Calculated properties

Compound, Space group, Method, Computed band-gap energy [eV], experiment
orthorhombic barium trisulfide, Cmcm, M06-2X, 3.94, "BaS3 (P-421m): band gap 2.51 eV (nanostructure, diffuse reflectance)"